Computed values

| formula | symmetry | experiment | functional | computed electronic band gap [eV] |
|---|---|---|---|---|
| monoclinic Au1 Br7 S1 | Cm, No. 8 | - | DFT-HSE06 | 1.62 |
| hexagonal C1 Li1 N1 | P6₃mc, No. 186 | - | DFT-HSE06 | 6.64 |
| Pd3Pb | Pm-3m | - | DFT-r2SCAN | 0.00 |
| triclinic Br1 Cl2 Ni1 | P1̄, No. 2 | - | DFT-HSE06 | 2.15 |
| LiYS2 | R-3m | - | TASK | 3.13 |
| Cs2ZnSiO4 | Imm2 | - | r²SCANh | 4.58 |
| BPO4 | Cc | - | PBE0 | 9.89 |
| tetragonal cesium rubidium manganese fluoride Cs₂RbMnF₆ | P4/mnc, No. 128 | - | DFT-PBE | 0.79 |
| hexagonal intermetallic YFePt₂ | P6₃/mmc, No. 194 | - | DFT-r2SCAN | 0.00 |
| rhombohedral iron scandium oxide FeScO₃ | R3m, No. 160 | - | r²SCAN+U+rVV10 | 2.08 |
| rhombohedral sodium bismuth titanium oxide NaBiTi₂O₆ | R3, No. 146 | NaBiTi2O6 (alloy, R3c): band gap 3.26 eV (diffuse reflectance) | DFT-HSE06 | 4.17 |
| monoclinic lithium beryllium chloride LiBeCl₃ | C2, No. 5 | - | DFT-HSE06 | 7.65 |